tetragonal hafnia, ε_biax = -1.5% in the (110) plane by B1WC -> calculated energy gap 6.09 eV; vs expt.: unstrained HfO2 (phase not stated): band gap 5.65 eV (300 K)
GeIn6N8Zn (P-42m, No. 111) by DFT-HSE06 -> calculated energy gap 0.71 eV
AgFSeSn (P4/nmm, No. 129) by RS-DDH -> calculated energy gap 1.52 eV
stannite Cu2HgSe4Sn, uniaxially strained by +0.5% along [110] by r²SCAN+D3(BJ)-ATM+SOC -> calculated energy gap 0.00 eV; vs expt.: unstrained Cu2HgSe4Sn (tetragonal, I-42m): band gap 0.17 eV
3R-tungsten disulphide (R3m, No. 160), at a pressure of 1.5 GPa by DFT (LDA) -> calculated energy gap 0.85 eV; vs expt.: WS2 (3R, R3m) at ambient pressure: optical gap 2.07 eV
K2PdSe2 (Cmc21, No. 36) by DFT-HSE06 -> calculated energy gap 1.99 eV
C3V2Zr4 (P31m, No. 157) by HISS -> calculated energy gap 0.00 eV
MgTiGa2 (P4/mmm), on the lattice of MgZrGa2 by DFT-HSE06 -> calculated energy gap 0.00 eV
Cu2SnS3 (Cc), +0.5% uniaxial strain along [001] by DFT-PBEsol -> calculated energy gap 0.00 eV
ilmenite-type zinc metastannate by DFT-r2SCAN -> calculated energy gap 2.20 eV; vs expt.: band gap 3.7 eV (powder, optical absorption)
AlGa2InO6 (Cm, No. 8) by DD-r²SCANH -> calculated energy gap 5.46 eV
La2S2Te (Immm, No. 71) by AM05 -> calculated energy gap 1.93 eV
CuNiTaZn (F-43m, No. 216) by HISS -> calculated energy gap 0.00 eV
Mg2Pt6C (Fm-3m) by DFT-HSE06 -> calculated energy gap 0.00 eV
Ba2InSr (P4/mmm, No. 123) by DFT-PBEsol -> calculated energy gap 0.00 eV
S2Sc2Te (Cc, No. 9) by evGW@r²SCAN -> calculated energy gap 1.78 eV
BaCaO6RaSe (F-43m, No. 216), at the lattice parameters of BaRaCaTeO6 by DD-RSH-CAM -> calculated energy gap 5.19 eV
Ag3S3TaTe (R3m, No. 160) by DFT-PBEsol -> calculated energy gap 1.66 eV
MnNiPdO6 (P312) by B3LYP -> calculated energy gap 2.73 eV
Mg3VO4 (Cmmm) by HISS (remark: not the ground state) -> calculated energy gap 3.67 eV
GeTa (I41md, No. 109) by DFT (LDA) -> calculated energy gap 0.00 eV
CHf2N5Nb4 (P3m1, No. 156) by DFT-HSE06 -> calculated energy gap 0.00 eV
Hg2Cl3I (Pmm2) by evGW0@r²SCAN -> calculated energy gap 2.64 eV
CoGeIrMn (F-43m, No. 216), at a pressure of 6 GPa by WC -> calculated energy gap 0.00 eV